DFT results

| crystal | symmetry | case | method | remark | result | observed |
|---|---|---|---|---|---|---|
| L11 CoPt | - | - | revTPSS | not the ground state | density of states within about 0.4 eV of the Fermi level 1.339 states/eV per atom; largest spin moment on one atom 1.809 μB | CoPt (P4/mmm): ordered moment = 1.7 μB (powder, for Co, neutron diffraction) |
| FHY | F4̄3m | at 12 GPa | DFT-PBE | - | volume 11.9 Å³/atom | - |
| HgSSeZn | P3m1 | at 0.5 GPa | PET-OMAD-S (machine-learned potential) | - | volume 23.6 Å³/atom | - |
| antifluorite Mg2Sn | Fm-3m | - | MACE-MPA-0 (machine-learned potential) | - | volume 25.9 Å³/atom | volume = 25.80 Å³/atom (diffraction) |